First-principles data

Q: What does HSE06 give for CaV2O6 (space group C2/m) (remark: it relaxed far from the starting structure)?
A: The static relative permittivity is 10.0.
When CaV2O6 (C2/m) is measured, the static permittivity is 10.2 (monoclinic, ceramic, microwave frequency, 95.5% dense).

Q: What does BLYP give for beta-Mo2Bi2O9?
A: The static relative permittivity is 41.2.
Measurements on it find a static permittivity of 38 (ceramic, at microwave frequency).

Task: estimate the PBE0 result for YVO4 (space group I41/amd).
Answer: static relative permittivity 11.4
Experimentally, it has a static permittivity of 11.03 (polycrystal, microwave TE01δ resonator).

Task: estimate the B3LYP result for corundum-type Ta2Mg4O9.
Answer: static relative permittivity 12.7
Experiment gives it a static permittivity of 11.5 (corundum-type, ceramic, at microwave frequencies).

Task: estimate the RPBE result for rock-salt CaSe (space group Fm-3m, No. 225).
Answer: static relative permittivity 13.4
When CaSe (Fm-3m) is measured, the static permittivity is 7.8.

Task: estimate the r²SCAN+D4, with HSE06's ε∞ result for BaCuB2O5 (space group C2).
Answer: static relative permittivity 7.4
In the lab, BaCuB2O5 (C2) shows a static permittivity of 7.3 (ceramic, microwave frequency).

Task: estimate the LDA result for spinel Cr2CdO4.
Answer: static relative permittivity 12.2

Task: estimate the PBEsol result for fersmite (Nb2CaO6).
Answer: static relative permittivity 20.3
Experimentally, Nb2CaO6 (Pbcn) has a static permittivity of 22.8 (298 K, component 11, at 5-500 kHz).

Task: estimate the r²SCAN+D3 result for chalcopyrite CuGaS2 (space group I-42d).
Answer: static relative permittivity 9.6
As measured, it has a static permittivity of 7.6.

Task: estimate the r²SCAN+D4 result for Li2B4O7 (space group I4_1cd, No. 110).
Answer: static relative permittivity 6.7
Experiment gives it a static permittivity of 9.5 (single crystal, (110)-cut <001>-propagation SAW substrate).

Task: estimate the revPBE result for α-GeSe (space group Pnma) (remark: it relaxed far from the starting structure).
Answer: static relative permittivity 11.0

Q: What does RPBE give for Ca3Al2Si3O12 (space group Ia-3d)?
A: The static relative permittivity is 10.2.
Experiment gives it a static permittivity of 8.53 (grossular, 298 K).